{"formula": "La2Au4Zn2AlGa", "sg": "C222", "xc": "DFT (r2SCAN)", "b lattice parameter [angstrom]": 11.05, "mass density [g cm⁻³]": 10.23, "nearest-neighbor distance averaged over all atoms [angstrom]": 2.725, "maximum first-shell La–neighbour separation r_max [angstrom]": 3.526}
{"formula": "C14H16Cl2N2O6", "sg": "P-1", "xc": "r2SCAN+D3(BJ)", "remark": "doubtful", "b lattice parameter [angstrom]": 7.180, "experimental value": "a = 4.966, b = 7.477, c = 11.845 Å (single crystal, 180 K, single-crystal X-ray diffraction, on the paper's own axes)"}